DFT results

PBEsol gives trigonal ordered Ga0.5Al0.5BN2 [P3m1] (-0.75% biaxial strain parallel to (0001)) a m_h* (harmonic average over directions) of 1.091 m₀, an energy difference ΔE with respect to the unstrained lattice of 1.819 meV/atom and an average in-plane stress (tensile positive) of -4.434 GPa. PBEsol gives La4Y2O9 [R3] (+1% biaxial strain in the (0001) plane, other dimensions held) (remark: doubtful) a m_h* (harmonic average over directions) of 3.028 m₀. GFN1-xTB (tight binding) gives beta-Si3N4 (shear strain of +3% between the [11-20] and [1-100] directions) a m_h* (harmonic average over directions) of 1.703 m₀, an energy difference ΔE with respect to the unstrained lattice of 2.575 meV/atom and a shearing stress of 2.434 GPa. PBE gives orthorhombic Ba2Hf2O5S [Pmmm] (remark: doubtful) a m_h* (harmonic average over directions) of 0.979 m₀. r2SCAN+rVV10 predicts that SnCdO2 [P4mm] has a m_h* (harmonic average over directions) of 0.706 m₀. PBE predicts that orthorhombic BaSrHfSnO6 [Pmmm] (remark: doubtful) has a m_h* (harmonic average over directions) of 1.176 m₀. LAK gives orthorhombic ZrSi2O6 [C222] (at 1.5 GPa) (remark: doubtful) a m_h* (harmonic average over directions) of 1.887 m₀. mBJ gives orthorhombic ordered Ba0.5Sr0.5HfO3 [Amm2] (+1% biaxial strain parallel to (001)) a m_h* (harmonic average over directions) of 1.605 m₀. MS2 predicts that orthorhombic In2VPO8 [Amm2] (+1.2% biaxial strain parallel to (001)) has a m_h* (harmonic average over directions) of 1.603 m₀. In the lab, ZnS (P63mc) shows a hole mass of 1.4 m_e (along c, top). AM05 gives wurtzite ZnS [P6_3mc] a m_h* (harmonic average over directions) of 0.432 m₀. LDA+U predicts that a nanosheet of NiH2O2 has a m_h* (harmonic average over directions) of 1.065 m₀ and a largest local magnetic moment (spin contribution) of 1.690 Bohr magnetons. r2SCAN predicts that trigonal ordered W0.75Mo0.25S1.75Se0.25 [P3m1] (-1.5% axial strain in the [1-100] direction) has a m_h* (harmonic average over directions) of 0.835 m₀.